Simulation summary

* half-Heusler TaPtGa: HSE06 theoretical Eg 1.6 eV
* CsTe (Pbam): HSE06 theoretical Eg 1.8 eV
* silver carbonate (P2_1/m), P = 8 GPa: r2SCAN theoretical Eg 0.9 eV [experimental value: Ag2CO3 (P21/m): optical gap = 2.36 eV (from a Tauc plot for an indirect gap, at an unstated temperature, by diffuse reflectance, on a powder)]
* Hg3SSe2 (P3m1): M06-2X theoretical Eg 2.4 eV